Simulation summary

tetragonal Cd2HgS2Te (I-4m2, #119) by GGA-PBEsol → volume 27.8 Å³/atom
triclinic Al5GaP5As (P1, #1) by GGA-PBEsol → volume 20.8 Å³/atom
tetragonal CaAgCuSi2 (I-4m2, #119) by PET-OMat-S (machine-learned potential) → volume 17.9 Å³/atom
tetragonal K2MnI5 (I4mm, #107) by GGA-PBEsol → volume 40.7 Å³/atom
orthorhombic Pb2SiO4 (Pnma, #62) by MACE-MPA-0 (machine-learned potential) → volume 16.3 Å³/atom [measured: Pb2SiO4 (C2): volume = 16.01 Å³/atom (diffraction)]
tetragonal LaVO4 (I4_1/a, #88) by r²SCAN → volume 13.5 Å³/atom [measured: LaVO4 (P21/c): volume = 13.90 Å³/atom (293 K, diffraction)]
tetragonal Fr3Bi (I4/mmm, #139) by HSE → volume 55.7 Å³/atom
rhombohedral Pt3Ag (R-3m, #166) by GGA-PBEsol → volume 15.3 Å³/atom [measured: Pt3Ag (Pm-3m): volume = 14.83 Å³/atom (diffraction)]
cubic Ca6HfSe2S6 (Fm-3m, #225) by HSE → volume 25.1 Å³/atom
TbInS2 (C2/m) by PET-OMat-S (machine-learned potential) → volume 26.2 Å³/atom
rhombohedral Nb7Fe6 (R-3m, #166) by r²SCAN → volume 15.1 Å³/atom
orthorhombic Ca2Ni6CuAg3 (Imm2, #44) by r²SCAN → volume 15.5 Å³/atom
MnNiSe3 (R-3) by GGA-PBEsol (remark: not the ground state) → volume 17.0 Å³/atom
monoclinic BaSr3Ge2As4 (P2_1, #4) by PBEsol+D3(BJ) → volume 26.5 Å³/atom
Mg6ZrSc7 (Amm2) by GGA-PBEsol → volume 22.9 Å³/atom
SrHOCl (P63mc) by SevenNet-0 (machine-learned potential) → volume 19.3 Å³/atom
monoclinic MgZnHf2N4 (C2, #5) by r²SCAN → volume 13.7 Å³/atom
monoclinic Ti4NbMo3Fe4 (P2/m, #10) by MACE-MPA-0 (machine-learned potential) → volume 15.0 Å³/atom
NiAs-type MgTe (P63/mmc) by HISS → volume 26.1 Å³/atom [measured: MgTe (P63mc): volume = 32.42 Å³/atom (diffraction)]
monoclinic ordered Ta2.5Nb0.5Te4 (Pm, #6) by GGA-PBEsol → volume 25.0 Å³/atom
Mg3HgO2S2 (C2) by HSE → volume 17.5 Å³/atom
monoclinic InGa5Se5S (Cm, #8) by r²SCAN+D3(BJ)-ATM → volume 25.0 Å³/atom
orthorhombic HfAs (Cmcm, #63) by r²SCAN+SOC → volume 19.3 Å³/atom
tetragonal LaYSbO4I (I4/mmm, #139) by r²SCAN → volume 18.5 Å³/atom
Ba2Sr2Au2O (I4/mmm) by MACE-MPA-0 (machine-learned potential) → volume 33.1 Å³/atom
rhombohedral Ni2Se3 (R-3c, #167) by r²SCAN+rVV10 → volume 17.1 Å³/atom
monoclinic Ag4PdSn (C2, #5) by r²SCAN → volume 17.6 Å³/atom
hexagonal CoNi (P-6m2, #187) by PET-OMat-S (machine-learned potential) → volume 10.8 Å³/atom
monoclinic W4MoS6Te4 (Cm, #8) by r²SCAN+D3(BJ) → volume 21.3 Å³/atom
monoclinic Sb2SSe2 (C2/m, #12) by PET-OMat-S+D3(BJ) (machine-learned potential) → volume 25.6 Å³/atom
In2Te3 (C2/m) by rVV10 → volume 36.5 Å³/atom [measured: In2Te3 (F-43m): volume = 35.18 Å³/atom (diffraction)]
CoIrGeSi3 (Cm) by PET-OMat-S (machine-learned potential) → volume 14.8 Å³/atom